Computed values

- Na3PrS3 (space group R-3c): r²SCAN density 3.14 g/cm^3, energy relative to competing phases 60 meV/atom
- CsMgFeTe3 (space group Cmcm), transition: Néel: r2SCAN linear response, Monte Carlo T_N (linear response) 287 K
- Li5Cu9Al2Si4 (space group Pmm2): r²SCAN net spin moment 0.00 μ_B/atom
- KHoBeF6 (space group P21/m): r2SCAN+rVV10 density 4.78 g/cm^3, energy relative to competing phases -22 meV/atom
- CuCoMnF6 (space group Pc): r2SCAN+U ΔHf -2.37 eV per atom
- KAu(CN)2 (space group R-3): r²SCAN mean atomic volume 22.3 Å^3/atom; vs experimental value: volume = 22.41 Å³/atom (diffraction)
- Li4MgP2 (space group Pmm2): LAK net spin moment 0.00 μ_B/atom
- Mg2MnH7 (space group Pmn21): r²SCAN mean atomic volume 7.3 Å^3/atom
- Ba3In2O5Br (space group P4/mmm): r2SCAN+rVV10 ΔHf -2.35 eV per atom
- Na2MnVBr6 (space group R3): r²SCAN mean atomic volume 26.6 Å^3/atom
- KNiO (space group I4/mmm): r²SCAN mean atomic volume 19.2 Å^3/atom
- FeSi2 (space group Cmce): DD-r2SCANH bandgap difference (lowest direct − fundamental, DD-r2SCANH) 0.07 eV
- BaLaCrO4 (space group I4mm), double counting: following, kelvin: 600: PBEsol+DMFT at 600 K, paramagnetic paramagnetic bandgap Eg calculated with DMFT 2.5 eV, largest dynamically screened local magnetic moment along a single axis in the paramagnetic phase (DMFT) 2.9 μ_B, largest DMFT instantaneous on-site magnetic moment (z component) 3.04 μ_B
- ThPtSn (space group F-43m): GGA-PBE mean atomic volume 26.4 Å^3/atom
- NaSi2O4(OH) (space group P1): DD-r2SCANH computed band gap 9.48 eV
- MnPtAl (space group P63/mmc): r²SCAN (remark: the magnetic order is undecided) net spin moment 1.33 μ_B/atom